Calculated properties

We ran DFT (r2SCAN) on K2TeBrCl5 (I4mm) (-1.2% uniaxial deformation along [100]) and found that its theoretical smallest direct gap is 2.821 eV. When Fe2Co (P-3m1) (+2.4% biaxial strain in the (0001) plane, other dimensions held) is calculated with DFT (r2SCAN), the density of states within about 0.2 eV of the Fermi level is 0.391 states/eV per atom, the mean Fermi velocity is 6.069 10⁵ m/s, the spin polarisation near the Fermi level is -34.19 %, the largest spin moment on one atom is 2.899 μB, the orbital moment of the most magnetic element is 0.057 μB and the energy relative to the unstrained cell is 18.87 meV/atom. When SrFeBi2O6 (R3) (spins up-up-down) is calculated with AM05, the largest spin moment on one atom is 3.530 μB and the energy relative to the parallel start is 5.131 meV per Fe atom. We ran DFT (r2SCAN) on MgSn3O4 (I4mm) (remark: doubtful: it includes the strain energy of another functional's geometry) and found that its energy of formation is -1.63 eV/atom. We ran r2SCAN+D3(BJ) on C3HClTe3 (P2_1/c) (pressure: 2 GPa) and found that its lattice constant a is 4.098 Å, its lattice constant b is 11.13 Å, its lattice constant c is 14.49 Å, its density is 4.587 g/cm³, its mean distance to the nearest neighbour is 1.677 Å and its shortest distance from H to its first shell of neighbours is 1.082 Å. We ran DFT (PBEsol) on Pt2CuAl4 (R-3m) and found that its density of states within about 0.2 eV of the Fermi level is 0.313 states/eV per atom. We ran SCAN on Pt8AgAu (P2/m) and found that its density of states within about 0.2 eV of the Fermi level is 1.263 states/eV per atom. We ran DFT (PBEsol) on InGeP (P63mc) (-1.5% biaxial strain in the (11-20) plane) (remark: doubtful) and found that its energy relative to the unstrained cell is 1.399 meV/atom. When Cu3SbTe4 (I-42m) is calculated with PET-OMat-S (machine-learned potential) (remark: without LO-TO splitting), the top optical phonon is 172 cm-1. When Pb3SnS4 (Cmmm) (on the lattice of Pb3SnSe4) is calculated with DFT (PBEsol), the shear modulus (Hill average) is 27.54 GPa, the Young's modulus (Hill average) is 66.67 GPa, the Poisson's ratio (Hill average) is 0.211, the longitudinal speed of sound in a polycrystal is 3.408 km/s, the transverse speed of sound in a polycrystal is 2.063 km/s and the elastic Debye temperature is 223.9 K. We ran r2SCAN+SOC on Ti2ReS3Se3 (Cm) and found that its theoretical band gap is 0.00 eV. When CsUO3Br (P2_1/m) (+1% uniaxial deformation along [010]) is calculated with PET-MAD-S 1.6 (machine-learned potential), the volume is 24.3 Å³/atom. We ran hybrid DFT (HSE06) on ZrFeRhIn (F-43m) (remark: doubtful) and found that its theoretical band gap is 0.67 eV. When Y2Pt2In (P4/mbm) (under biaxial strain of +3% in the (001) plane) is calculated with DFT (PBEsol), the volume is 22.0 Å³/atom. When Cu2ZnSnSSe3 (P1) (-1.5% [001] uniaxial strain, lateral dimensions fixed) is calculated with DFT (r2SCAN), the mean distance to the nearest neighbour is 2.351 Å, the shortest distance from Zn to its first shell of neighbours is 2.339 Å and the longest distance from Zn to its first shell of neighbours is 2.458 Å. We ran r2SCAN-L on Hf2Zr3N4 (P-3m1) (+1.5% biaxial strain in the (0001) plane) (remark: doubtful: the average over energy may be far from the value at the Fermi level itself, and can even change the other way) and found that its density of states within about 0.2 eV of the Fermi level is 0.443 states/eV per atom. When AgAl2S4 (P-42m) is calculated with r2SCAN+D4, the volume is 21.7 Å³/atom. We ran SCAN+rVV10 on MgZnLa2In2 (C2/m) and found that its theoretical band gap is 0.00 eV. We ran r2SCAN+D3(BJ) on TaTi2S2Se4 (P3m1) and found that its energy of formation is -1.17 eV/atom. We ran PBEsol+DMFT on Ru5Al3 (Cmmm) and found that its largest lasting moment of a d shell in the paramagnet is 1.037 μB and its largest instantaneous moment of a d shell is 1.825 μB. We ran optB88-vdW on RuIrO4 (Cmmm) and found that its density of states within about 0.2 eV of the Fermi level is 0.476 states/eV per atom. We ran hybrid DFT (HSE06) on YLuN2 (P-3m1) (pressure: 8 GPa) (remark: doubtful) and found that its extinction coefficient at 589 nm is 0.943. When WMo2Si2C5 (P3m1) is calculated with DFT (PBEsol), the reflectance at 589 nm is 38.05 %, the refractive index at 589 nm is 2.897, the refractive index at 193 nm is 1.949 and the extinction coefficient at 193 nm is 1.857. When Ga3Al2P4As (R3m) is calculated with PBE0, the theoretical band gap is 2.61 eV. We ran DFT (r2SCAN) on a sheet of InSiTe3 (+3% biaxial strain in its plane) and found that its electron affinity is 4.61 eV. We ran HSE06+D3 on In2AlTeSe2 (Cm) and found that its lattice constant a is 20.96 Å, its lattice constant b is 4.026 Å, its lattice constant c is 9.003 Å, its density is 4.917 g/cm³, its mean distance to the nearest neighbour is 2.615 Å and its β of the conventional cell is 105.4 °. When TiNiCu4Al2 (Pmmm) (under biaxial strain of -1% in the (010) plane) is calculated with DFT (r2SCAN), the volume is 12.6 Å³/atom. When RhNi4 (I4/mmm) is calculated with rVV10, the elastic constant C13 is 161.3 GPa, the elastic constant C33 is 256.1 GPa, the elastic constant C44 is 132.3 GPa, the largest spin moment on one atom is 0.749 μB, the orbital moment of the most magnetic element is 0.060 μB and the Poisson's ratio (Hill average) is 0.295. We ran PET-OMat-S (machine-learned potential) on In3PAs2 (Pm) (ordered Pm structure with 44% unlike-atom pairs) and found that its volume is 28.6 Å³/atom. We ran DFT (PBEsol) on PtCu3Al (Imm2) and found that its lattice constant a is 2.749 Å, its lattice constant b is 3.415 Å, its lattice constant c is 13.43 Å, its density is 10.87 g/cm³ and its mean distance to the nearest neighbour is 2.518 Å. We ran rev-vdW-DF2 on ScSb3Se4Te2 (Cm) and found that its mean electron mass is 0.27 m_e. We ran HSE06+D3 on C6H11NO5 (P1) (pressure: 2 GPa) and found that its volume is 7.4 Å³/atom. In experiments on C6H11NO5 (P1) at ambient pressure, the volume is 8.15 Å³/atom (150 K, diffraction).